First-principles data

r²SCAN run on Al₄Y₁₅N₁₂ in P6₃/m finished: volume = 16.5 Å3/atom
HSE06 run on GaVO4 in P-1 finished: net magnetization = 0.00 μB/atom
r²SCAN run on CdKP in P6₃/mmc, (0001)-oriented surface (remark: may be polar) finished: specific surface energy = 0.75 J/m^2
an estimate of Ce³⁺'s light (PBEsol ΔSCF and a learned potential's force constants) run on Al₂SrLi₄N₄ in P2₁/c finished: predicted Stokes shift ΔS of the Ce³⁺ activator = 0.20 eV, estimated spectral width of each of the two luminescence bands of trivalent cerium at 300 K = 191 meV
r²SCAN run on Cu4NiAl3S8 in P-4 (remark: the magnetic order is undecided) finished: maximum magnetic moment on an individual atom = 1.33 μB, net magnetization = 0.00 T
r2SCAN+rVV10 run on ZnSr₂N₂ in I4/mmm finished: bulk modulus = 75 GPa
r²SCAN run on V₂O₃ in Ia3̄ (remark: the magnetic order is undecided) finished: net magnetization = 0.80 μB/atom
r2SCAN+rVV10 run on Zn₇CdRh₈Sb₈ in R3̄m finished: volume = 18.4 Å3/atom
r2SCAN+rVV10 run on ThTl₂Te₃ in P2₁/m, (0 0 1)-oriented surface finished: specific surface energy = 0.23 J/m^2
r²SCAN run on BaTaO3 in P63/mmc finished: surface energy of the most stable facet and termination = 0.51 J/m^2, work function of the most stable termination of the lowest-energy surface = 1.63 eV
HSE06 run on LaLu(BO3)2 in R-3 finished: calculated energy band gap = 6.80 eV
r2SCAN+rVV10 run on InAsO₄ in P2₁/c finished: volume = 12.3 Å3/atom
r²SCAN run on GaAu₂Mg in P6₃/mmc, (101̄1)-oriented surface finished: specific surface energy = 0.97 J/m^2
HSE06 run on BAs₃O₆ in P1̄ finished: net magnetization = 0.00 μB/atom
r2SCAN+U run on La₁₇Cu₆CmO₃₆ in C2/m (remark: the magnetic order is undecided) finished: maximum magnetic moment on an individual atom = 6.42 μB, net magnetization = 0.09 T, min(E_non-FM) − E_FM = 0.0 meV per magnetic atom
r²SCAN run on delafossite LuAgO2 in R-3m finished: formation energy from the elements = -2.47 eV atom⁻¹
HSE06 run on Bi2CdO6 in P-31m finished: calculated energy band gap = 1.36 eV
r²SCAN run on Mg₄CuO₅ in I4/mmm finished: shear modulus G = 115 GPa, Young's modulus of elasticity = 283 GPa
HSE06 run on InZn₆Cd₄LiS₁₂ in P2/m finished: calculated energy band gap = 2.42 eV
HSE06 run on ZnPb₂TeO₆ in Fm3̄m finished: volume = 12.8 Å3/atom
G0W0@r2SCAN (with r2SCAN's spin-orbit coupling added) run on GaSiCN in P3m1 finished: smallest direct bandgap in single-shot GW (G₀W₀) with spin–orbit effects = 4.39 eV, calculated energy of the minimum direct gap above E_g in G₀W₀ with SO coupling = 0.00 eV
r²SCAN run on SrBeGe in P63/mmc finished: net magnetization = 0.00 μB/atom
r²SCAN run on AlPO₄ in P4̄2₁c finished: ρ = 1.66 g/cc, energy relative to competing phases = 34 meV/atom, cohesive energy E_c = 5.88 eV atom⁻¹ [expt.: AlPO4 (phase not stated): density = 2566 kg/m³ (298 K)]
r²SCAN run on Zn₄Ni₄As₄H in Cm finished: volume = 13.8 Å3/atom
r2SCAN+U run on Fe₂Ca₂O₅ in R3̄m finished: maximum magnetic moment on an individual atom = 3.70 μB, net magnetization = 0.00 T, min(E_non-FM) − E_FM = -122 meV per magnetic atom [expt.: Fe2Ca2O5 (Pnma): ordered moment = 4.5 μB (for Fe, 4.2 K)]
r2SCAN+rVV10 run on NiGeO₄ in Pnma finished: volume = 9.2 Å3/atom
G0W0@r2SCAN run on TiLaSbO₆ in P312 finished: calculated smallest vertical QP gap minus fundamental QP gap (G₀W₀ without e–h interaction) = 0.16 eV
HSE06 run on NbBa₂TlO₆ in R3̄ finished: calculated energy band gap = 3.71 eV
r²SCAN run on Ac3Ru4Ge13 in Pm-3n, (100) surface finished: specific surface energy = 0.94 J/m^2
G0W0 with spin-orbit coupling run on β-Ga2O3 in C2/m finished: calculated energy band gap = 4.85 eV [expt.: band gap = 4.9 eV (monoclinic)]
r²SCAN run on HfBeN₂ in Cm finished: net magnetization = 0.00 μB/atom
r2SCAN+rVV10 run on CsB₂C₄N in C2/c, (0 0 1)-oriented surface finished: work function = 1.53 eV